DFT results

DD-r²SCANH gives SiH4 (C2/c) a calculated min. direct gap of 10.32 eV and a median energy of optical transitions of 12.55 eV. DFT-HSE06 predicts that YLuO3 (Pnma) has a calculated min. direct gap of 6.111 eV. MS-B86bl predicts that CaTe (Pm-3m) (under 1 GPa pressure) has a calculated min. direct gap of 0.150 eV. When AgInO2 (R-3m) is measured, the smallest direct gap is 3.0 eV (3-layer polytype, powder, diffuse reflectance). ωB97X predicts that 3R-AgInO2 has a calculated min. direct gap of 7.397 eV. As measured, PbHfO3 (perovskite, Pbam) has a band gap of 3.4 eV (optical measurement). DFT-r2SCAN predicts that cubic perovskite PbHfO3 has a calculated min. direct gap of 2.940 eV. DFT-HSE06 predicts that La2STeH2 (P-3m1) (remark: doubtful) has a calculated min. direct gap of 2.498 eV. DFT-r2SCAN predicts that InSbP2O8 (C2/m) (remark: doubtful: two programs disagree under PBEsol) has a calculated min. direct gap of 2.682 eV. DFT-r2SCAN gives AgSc3As2Te2 (P-4m2) a calculated min. direct gap of 1.278 eV. PBE0@PBE gives SrPbHf2O6 (P4/mmm) a calculated min. direct gap of 5.414 eV. Measurements on unstrained ZnSiAs2 (I-42d) find a smallest direct gap of 2.13 eV (300 K, A transition, electroreflectance). DFT-HSE06 gives chalcopyrite ZnSiAs2 (under biaxial strain of -3.6% in the (110) plane, other dimensions fixed) a calculated min. direct gap of 1.420 eV, an E_strained − E_unstrained of 36.66 meV atom⁻¹ and a mean in-plane normal stress in the tension-positive convention of -7.885 GPa. DFT-HSE06 predicts that MgPbSe2 (C2/m) has a calculated min. direct gap of 2.042 eV. r²SCANh gives ZrSnS2Se2 (Cm) (+3% biaxial strain in the (010) plane) a calculated min. direct gap of 0.505 eV. r²SCAN+D3(BJ)-ATM predicts that C6H11NO2 (P-1) has a calculated min. direct gap of 5.374 eV. GLLB-SC predicts that MgBeCd4Se6 (P3m1) has a calculated min. direct gap of 1.872 eV. LAK predicts that Li2AgF3 (P-3m1) (at 6 GPa) has a calculated min. direct gap of 3.143 eV. DFT-r2SCAN gives C8H4N2 (P21/c) (at 1.5 GPa) a calculated min. direct gap of 3.340 eV. DFT-HSE06 gives SnGe9Si2 (P-4m2) a calculated min. direct gap of 0.712 eV. DFT-HSE06 predicts that SiGe (P-6m2) (under biaxial strain of +1.5% in the (10-10) plane, other dimensions fixed) has a calculated min. direct gap of 1.360 eV, an E_strained − E_unstrained of 6.099 meV atom⁻¹ and a mean in-plane normal stress in the tension-positive convention of 3.087 GPa. DFT-HSE06 gives Ga4AlInN6 (Cmmm) (uniaxially strained by +1.6% along [001], zero transverse strain) a calculated min. direct gap of 2.624 eV, an E_strained − E_unstrained of 2.652 meV atom⁻¹ and a σ_uniaxial (tensile > 0) of 5.267 GPa. DFT-HSE06 predicts that Mg2ZrTiN4 (P2/m) has a calculated min. direct gap of 1.554 eV. r²SCAN+D3(BJ) predicts that C4H5N3O2 (P1) (+1% strain applied along the [010] axis) has a calculated min. direct gap of 2.461 eV. GLLB-SC gives Rb4SiO4 (P-1) (-3% uniaxial strain along [100]) a calculated min. direct gap of 6.876 eV. DFT-HSE06 gives CuAgSiSSe2 (P21) a calculated min. direct gap of 2.229 eV and a median energy of optical transitions of 6.095 eV. CAM-B3LYP gives Sr2ZrO2Te2 (I4/mmm) a calculated min. direct gap of 4.300 eV and a median energy of optical transitions of 8.875 eV.